{"compound": "InAl₂N₃", "space_group": "Cc, monoclinic", "system": "-1.5% (001) biaxial strain", "method": "DFT (PBEsol)", "hole eff. mass (directional harmonic avg.) [m_0]": 0.751, "strain energy per atom [meV per atom]": 6.693, "mean in-plane stress (negative in compression) [GPa]": -5.976}
{"compound": "PbSnO₃", "space_group": "P4mm, tetragonal", "system": "in the unit cell of PbTiO₃", "lab value": "unstrained PbSnO3 (Fd-3m): band gap 2.8 eV (powder, UV-vis diffuse reflectance)", "method": "HSEsol", "calculated band gap [eV]": 3.17}
{"compound": "Ta3MoC4", "space_group": "Pm-3m", "method": "revPBE", "near-Fermi-level density of states (DOS, window half-width ≈ 0.2 eV) [states/eV per atom]": 0.414}
{"compound": "ordered GaSe₀.₅S₀.₅", "space_group": "P6̄m2, hexagonal", "method": "HSE06@PBE", "calculated band gap [eV]": 1.82}
{"compound": "LiBO₂", "space_group": "I4̄2d, tetragonal", "system": "uniaxial ε_[001] = -1.5%, ε⊥ = 0", "method": "DFT (PBEsol)", "mean nearest-neighbor separation [Å]": 1.597, "d_min(O–first shell) [Å]": 1.481, "maximum first-shell bond length around oxygen [Å]": 1.481}
{"compound": "In₃As₂Sb", "space_group": "Cm, monoclinic", "method": "AM05", "remark": "doubtful: it includes the strain energy of another functional's geometry", "ΔE relative to the Cm ordered structure (44% unlike pairs) [meV per atom]": 1.113}
{"compound": "SrHfO3", "space_group": "P4mm", "system": "at 10 GPa", "method": "DFT (PBE)", "remark": "doubtful: it includes the strain energy of another functional's geometry", "relative enthalpy ΔH vs. the R3m polymorph [meV per atom]": 0.010}
{"compound": "SnPbSTe", "space_group": "R3m, rhombohedral", "system": "under 3 GPa pressure", "method": "rev-vdW-DF2", "remark": "doubtful: the gap is so narrow that the bands may be crossed or inverted", "calculated smallest direct gap [eV]": 0.126}